Computed values

We ran r2SCAN on recoil-free γ-ray resonance absorption by neptunium-237 in Np2ClF6 (Immm) and found that its isomer shift against NpAl2 (Np) is 16 mm/s.
When wurtzite ZnTe is calculated with GW (G0W0 from r2SCAN), the calculated least direct gap is 2.63 eV, the quasiparticle weight at valence top is 0.78, the quasiparticle weight at conduction bottom is 0.80, the calculated band gap with spin-orbit coupling is 2.36 eV and the calculated least direct gap with spin-orbit coupling is 2.36 eV. In the lab, ZnTe (P63mc) shows a band gap of 2.3 eV (nanostructure, micro-photoluminescence of single nanowires at room temperature).
When Hf2VTe4 (C2/m) is calculated with r2SCAN+rVV10, the formation energy is -0.8 eV/atom.
We ran r2SCAN on La8GaAl7O24 (Pm-3m) and found that its mean Bader basin volume (La) is 16.7 Å³, its mean Bader basin volume (Ga) is 6.2 Å³, its mean Bader basin volume (Al) is 3.0 Å³ and its mean Bader basin volume (O) is 11.6 Å³.
When PbSbF7 (P-1) is calculated with r2SCAN+rVV10 shifted to the HSE06 gap, the refractive index at long wavelengths is 1.64, the electronic permittivity is 2.68, the refractive index at 589 nm is 1.66, the birefringence at long wavelengths is 0.022, the birefringence at 589 nm is 0.023 and the Abbe number is 51.
When Na2NbI6 (R-3) is calculated with r2SCAN+rVV10, the nearest neighbours (Nb–I) is 2.82 Å and the nearest neighbours (Na–I) is 3.13 Å.
When CaBiIrO6 (P-31c) is calculated with r2SCAN, the calculated band gap is 0.0 eV.
When CaY2PtO6 (P21/c) is calculated with HSE06, the calculated least direct gap is 4.07 eV, the calculated band gap with spin-orbit coupling is 3.94 eV and the calculated least direct gap with spin-orbit coupling is 3.99 eV.